crystal	space group	system	method	remark	result	lab value
orthorhombic InYO3	-	-1.6% (010) biaxial strain	DD-r2SCANH	-	theoretical smallest valence-to-conduction band gap at the same k-point 5.426 eV	-
LiKSO4	I-4	-	DFT-r2SCAN	without LO-TO splitting	top zone-centre optical mode 1126 cm⁻¹	-
ordered GeAl0.5Ga1.5O4	P1, triclinic	-	DFT-PBEsol	-	polycrystalline shear wave velocity 2.404 km s⁻¹; Debye temperature from elastic wave velocities 328.0 K	-
Cd4SnSe5	I-4, tetragonal	+2% (001) biaxial strain	DFT-HSE06	-	theoretical energy gap 1.91 eV	-
Li2KP	Fm-3m, cubic	-	MN15	-	theoretical energy gap 4.17 eV	-
CsLi2P	R-3m	-	DFT-HSE06	-	theoretical energy gap 1.38 eV	-
SnPb2Mg2S5	R3m, rhombohedral	-1.2% uniaxial strain parallel to [0001]	DFT-PBEsol	-	volume per atom 22.0 Å^3/atom	-
CrFeCoPb	F-43m	-	DFT-PBEsol	-	c12 169.9 GPa; c44 80.24 GPa; maximum local spin moment 2.122 μ_B; ν_VRH 0.395	-
NbCaBa2O6	C2/m, monoclinic	-3% uniaxial strain parallel to [100]	HISS	-	volume per atom 15.0 Å^3/atom	-
Pt3Ag	Pmmm, orthorhombic	-	DFT-r2SCAN	-	DOS within ~0.2 eV of EF 1.178 states/eV per atom; average Fermi velocity 3.282 10⁵ m/s; orientationally averaged unscreened plasma frequency 5.953 eV; orientationally averaged ρλ figure of merit 6.885 10⁻¹⁶ Ω m²	-
Cu8Se3O	F-43m	-	vdW-DF3-opt1	doubtful: the cell and its end members may not have kept one structure	ΔE_mix vs. Pn-3m Cu2O and Pn-3m Cu2Se 87.06 meV/atom	-
Al2InN3	Cmc2_1, orthorhombic	-	HISS	-	theoretical energy gap 4.33 eV	-
Mg3CdS4	P-43m	-2.25% uniaxial strain along [001]	DFT-PBEsol	-	strain energy per atom 0.991 meV/atom; uniaxial stress σ (positive in tension) -0.563 GPa	-
CuRh	Pm-3m, cubic	-	DFT-PBEsol	without LO-TO splitting	top zone-centre optical mode 249 cm⁻¹	-
MgNiPtZn	F-43m	-	DFT-PBEsol	-	wavenumber of the lowest-lying optical phonon at the Brillouin zone centre (negative if imaginary) 133.2 cm⁻¹	-
Cs2MgSiS4	I-42m	-	DFT-HSE06	-	volume per atom 28.9 Å^3/atom	-
ZrPtZn2	F-43m	-	DFT-PBEsol	-	wavenumber of the lowest-lying optical phonon at the Brillouin zone centre (negative if imaginary) 110.2 cm⁻¹	-
Zn2ZrSb	I-4m2, tetragonal	-	DFT-r2SCAN	-	theoretical energy gap 0.00 eV	-
Ba3P2O2Te6	P-3m1, trigonal	-	r2SCAN+rVV10	-	volume per atom 33.9 Å^3/atom	-
Ga3ZnY2	P3m1, trigonal	-	DFT-r2SCAN	-	theoretical energy gap 0.00 eV	-
hafnon (HfSiO4)	-	+3% (001) biaxial strain	DFT-PBEsol	-	wavenumber of the lowest-lying optical phonon at the Brillouin zone centre (negative if imaginary) 154.1 cm⁻¹; ε∞ (isotropic average) 3.963; isotropically averaged refractive index n(λ → ∞) 1.991; linear birefringence (e-ray index minus o-ray index) 0.079	unstrained HfSiO4 (phase not stated): electronic permittivity = 3.8
CaZn2GaSi	I4mm	-	PET-OMat-S (machine-learned potential)	-	formation enthalpy -0.34 eV per atom	-
ZnNb3	Pm-3n, cubic	-	PET-OMat-S (machine-learned potential)	-	bulk elastic modulus 144 GPa	-
Pd5Ge	C2/m, monoclinic	-	DFT (LDA)	-	DOS within ~0.2 eV of EF 0.625 states/eV per atom	-
bcc Na	-	-1.5% (111) biaxial strain	DFT-HSE06	doubtful: the k-mesh, or the interpolation on it, may be too coarse	volume per atom 36.6 Å^3/atom	unstrained Na (Im-3m): volume = 37.98 Å³/atom (78 K, diffraction)
W2SnS3Se3	Cm	-	GW (G0W0@r2SCAN)	-	theoretical smallest valence-to-conduction band gap at the same k-point 0.801 eV	-
V2CuSi	P4/mmm	-	DFT-r2SCAN	-	formation enthalpy -0.29 eV per atom	-
inverse spinel SnCd2O4	Imma, orthorhombic	-	DFT-r2SCAN	-	total-energy difference E − E_Pbam 27.77 meV/atom	-
Rb2KP	Fm-3m, cubic	-	PET-OMat-S+D3(BJ) (machine-learned potential)	-	bulk elastic modulus 15 GPa	-
TaC2	P6/mmm, hexagonal	-	DFT-PBEsol	-	DOS within ~0.2 eV of EF 0.450 states/eV per atom; average Fermi velocity 7.764 10⁵ m/s	-
GaCu2Zn4	I4/mmm, tetragonal	constrained to the Au4Cu2Ga lattice	DFT-r2SCAN	-	DOS within ~0.2 eV of EF 0.284 states/eV per atom	-
CoFe2	Fd-3m, cubic	constrained to the Fe2Pd lattice	DFT-PBEsol	-	magnetic moment per atom 1.98 Bohr magnetons per atom	-